First-principles data

| crystal | symmetry | case | experiment | theory | remark | result |
|---|---|---|---|---|---|---|
| Fe3La4MnO12 | P-1 | - | - | PBE+U | - | highest spin moment of any atom 4.220 Bohr magnetons |
| PdCo | P-3m1 | -3% biaxial strain in the (0001) plane | unstrained PdCo (alloy, Fm-3m): saturation moment per atom 1.165 μB (magnetic induction) | GGA-PBE | not the ground state | magnetic moment per atom 0.00 μB/atom |